- (10-2) ZrCrY₂O₆ surface (P2₁/c): r2SCAN meta-GGA surface energy 1.15 J/m2
- BeLi₂O₂ (Ibam): G₀W₀@r2SCAN, before the exciton calculated band gap by G0W0, before the exciton 9.14 eV
- Co₂Nb (I4/mmm): r2SCAN+rVV10 density 8.75 g/cm³, cohesive energy 5.62 eV/atom, states at Fermi level 0.568 per eV per atom
- Fe₇Bi₅O₁₈ (C2): r2SCAN meta-GGA volume 14.4 Å³/atom
- (0001) Tc₅V₇Mg₄O₂₄ surface (R3): r2SCAN meta-GGA surface energy 1.44 J/m2
- Cu2FeRh3O7 (R3m): r2SCAN+U gain of the lowest order found, collinear or not, over the try's own 24.2 meV per magnetic atom, gain of a non-collinear order with the crystal held 24.6 meV per magnetic atom, angle between the nearest spins that lie on no one line 120 °, gain of a non-collinear order over the lowest collinear one 21.1 meV per magnetic atom, gain of a non-coplanar order over the lowest flat or collinear one 0.0 meV per magnetic atom, magnetisation with spins free to turn 0.00 T
- Ga₆CoLa₂ (Fm-3m), double counting: fixed, bands: r2scan, kelvin: 600: r2SCAN+DMFT at 600 K with a fixed double counting magnetic ions' share of the states at the poorer edge of the gap by DMFT, taken as 0 if there is no gap or a wide band sets it 0.00 %
- Al₁₆Fe₄Nb₃Hf (P4/mmm): r2SCAN meta-GGA (remark: the magnetic order is undecided) largest atomic moment 2.43 μB, magnetisation 0.28 T, size of the spin polarisation at Fermi level 45 %, lead of parallel spins over the best other order -1 meV per magnetic atom
- VAl₂O₄ (Pmmn): r2SCAN+U shear modulus 111 GPa, Young's modulus 285 GPa
- NaFeO2 (P3121): HSE06 hybrid DFT net magnetic moment 0.00 μB/atom; vs expt.: NaFeO2 (R-3m): saturation moment per atom = 1.25 μB (in a saturating field, pulsed-field magnetization to 25 T)
- Bi₄As₂S₃ (P-3m1): HSE06+D3 formation energy -0.21 eV/atom
- Nb₄S₅ (Cmc2₁): r2SCAN+rVV10 mean voltage with Li down to 0.05 V 1.11 V, capacity for Li down to 0.05 V 504 mAh/g, change of volume with Li down to 0.05 V 94 %
- Sr2ZnI6 (P-1): r2SCAN meta-GGA calculated band gap 3.60 eV
- In₅ScO₄ (R-3m): r2SCAN meta-GGA density 6.43 g/cm³, energy above competing phases 53 meV/atom, cohesive energy 4.42 eV/atom, states at Fermi level 0.16 per eV per atom
- Cu₃Ni₂ (P-3m1): r2SCAN meta-GGA (remark: the magnetic order is undecided) largest atomic moment 0.39 μB, magnetisation 0.00 T, size of the spin polarisation at Fermi level 0.00 %, lead of parallel spins over the best other order -2 meV per magnetic atom
- Ru₂CoY₂ (Cmce): r2SCAN meta-GGA density 7.47 g/cm³, energy above competing phases 46 meV/atom, cohesive energy 5.34 eV/atom, states at Fermi level 0.57 per eV per atom
- CrNb15O13 (P4/mmm): r2SCAN meta-GGA density 7.37 g/cm³, energy above competing phases 36 meV/atom, cohesive energy 6.67 eV/atom, states at Fermi level 0.38 per eV per atom
- MoPO₄ (Pnma): r2SCAN meta-GGA density 4.77 g/cm³, energy above competing phases 11 meV/atom, cohesive energy 5.54 eV/atom
- ErCrCoSi2 (P4/nmm), (103) surface: r2SCAN meta-GGA surface energy 1.84 J/m2
- CsAgFeCrV2O9 (P21/m): r2SCAN meta-GGA net magnetic moment 0.00 μB/atom
- CuSc3O6 (Pbam): r2SCAN meta-GGA density 4.29 g/cm³, energy above competing phases 37 meV/atom, cohesive energy 6.31 eV/atom
- magnesium polonide (F-43m): r2SCAN+rVV10 shear modulus 11 GPa, Young's modulus 30 GPa
- Ga₂Mn₃Th (P6/mmm): r2SCAN meta-GGA largest atomic moment 3.60 μB, magnetisation 0.00 T, size of the spin polarisation at Fermi level 0.00 %, lead of parallel spins over the best other order -51 meV per magnetic atom
- (101) NiTh₂C surface (Cmcm), no spin: r2SCAN meta-GGA work function 2.89 eV
- Sn₂NiTe₃ (P2₁/m): r2SCAN+rVV10 formation energy -0.23 eV/atom
- ZnY₆Ge₂S₁₄ (P3): HSE06 hybrid DFT formation energy -1.69 eV/atom
- Fe₅B₃ (I4/mcm): r2SCAN meta-GGA shear modulus 149 GPa, Young's modulus 367 GPa
- VTiAgO₅ (P2₁2₁2₁): r2SCAN meta-GGA volume 13.1 Å³/atom
- V₂NbO₃ (P4/mmm): r2SCAN meta-GGA formation energy -2.18 eV/atom
- V₂GeS (P6₃/mmc): a learned potential, on a structure that the potential relaxed and DFT didn't volume by a learned potential, on a structure that it relaxed and DFT didn't 14.54 Å³ per atom, formation energy by a learned potential, on a structure that it relaxed and DFT didn't -0.474 eV per atom, energy above rivals by a learned potential, on a structure that it relaxed and DFT didn't 247 meV per atom
- strontium hexafluorotitanate (P4₂/mcm): HSE06 hybrid DFT calculated band gap 6.90 eV
- Hf4TaBC4 (I4/m): r2SCAN meta-GGA bulk modulus 248 GPa